Calculated properties

We ran PBE+D3 on LiMg2Zn in Fm-3m, No. 225 and found that its average volume per atom is 17.5 A^3/atom.

When ordered CoGe0.25Si0.75 in R3, No. 146 (+1.5% strain along [0001], no Poisson relaxation) is calculated with LDA, the strain-induced change in total energy is 2.852 meV per atom and the applied uniaxial stress (σ > 0 for tension) is 5.689 GPa.

We ran r²SCAN on RuCo2NiSi8 in Pmmm (+0.75% biaxial strain in the (001) plane) (remark: doubtful) and found that its strain-induced change in total energy is 1.217 meV per atom.

When nevskite (BiSe) is calculated with GFN1-xTB (tight binding), the average volume per atom is 26.7 A^3/atom. In experiments on BiSe (Fm-3m), the volume is 26.87 Å³/atom (diffraction).

When ClF4K in I4/mcm, No. 140 is calculated with PBEsol, the incompressibility is 21 GPa.

When ordered Ge0.75Sn0.25 in P-4m2, No. 115 ((100) biaxial strain, ε = +2%) is calculated with PBE, the unit-cell edge length c is 6.123 angstrom, the mass per unit volume is 5.047 g cm⁻³, the average nearest-neighbor distance ⟨dNN⟩ is 2.586 angstrom, the smallest first-neighbour distance of germanium is 2.547 angstrom, the maximum first-shell Ge–neighbour separation r_max is 2.691 angstrom and the (100) out-of-plane strain is -0.970 %.

We ran PBE on Co2NiSe4 in Fd-3m, No. 227 ((001) biaxial strain, ε = -3%) and found that its DOS within ~0.4 eV of EF is 0.511 states/eV per atom.

When MoS8Sn2Ta in Pmm2, No. 25 ((010) biaxial strain, ε = +1%) is calculated with rev-vdW-DF2 (remark: doubtful: it relaxed to a cell whose proportions differ from the given one's by over 8%), the DOS within ~0.4 eV of EF is 0.457 states/eV per atom, the strain-induced change in total energy is 0.997 meV per atom and the ⟨σ∥⟩ (tension positive) is 0.849 GPa.